Computed values

Q: What does PBEsol give for W (Im-3m)?
A: The cell parameter a is 3.153 Å, the volumetric mass density is 19.48 g/cm3, the average nearest-neighbor distance ⟨d<sub>NN</sub>⟩ is 2.731 Å, the min. W–1NN distance is 2.731 Å and the largest W–ligand distance in the first coordination shell is 2.731 Å.
Experiment gives W (Im-3m) a = 3.16 Å (bcc, pyrolytic deposit) and a density of 19.3 g/cm³ (cubic).

Q: What does PET-OMAD-S (machine-learned potential) give for NiSi<sub>2</sub> (Fm-3m)?
A: The average volume per atom is 13 Å³ per atom.
As measured, NiSi2 (Fm-3m) has a volume of 13.17 Å³/atom (diffraction).

Task: estimate the PBEsol result for LaRhGe<sub>3</sub> (I4mm).
Answer: formation enthalpy -0.8 eV per atom

Task: estimate the PBEsol result for VWC (Pmn2<sub>1</sub>).
Answer: compression modulus 306 GPa